First-principles data

Within PBE, barium arsenide (P-3m1) is found to have a magnetic moment of 0.00 μB per atom.
Ac3Pt5Si (P-62m) was studied in r2SCAN with spin-orbit coupling, where its mean spin splitting at the Fermi level in r2SCAN equals 65 meV.
When K2SiF6 (Fm-3m) is measured, the optical gap is 9.6 eV (powder, 7.3 K, exciton peak in synchrotron VUV luminescence excitation spectrum). cubic potassium hexafluorosilicate (Fm-3m) was studied in r2SCAN0, where its calculated band gap equals 11.36 eV.
LiLaSnP2 (Pnma) was studied in r²SCAN, where its density equals 4.43 g/cm³, its energy above competing phases equals 23 meV/atom and its cohesive energy equals 4.06 eV/atom.
Within r2SCAN+U, RbCuCoF7 (Imma) is found to have a largest atomic moment of 2.98 μB, a magnetisation of 0.16 T and a lead of parallel spins over the best other order of -120 meV per magnetic atom.
Ba4P2O (I4/mmm) was studied in HSE06, where its calculated band gap equals 1.28 eV.
cobalt(II) oxide (P4/nmm) was studied in r2SCAN+U+rVV10, where its calculated least direct gap equals 2.46 eV.
LiAl2RuO6 (R3) was studied in r²SCAN, where its density equals 4.66 g/cm³, its energy above competing phases equals 51 meV/atom and its cohesive energy equals 5.56 eV/atom.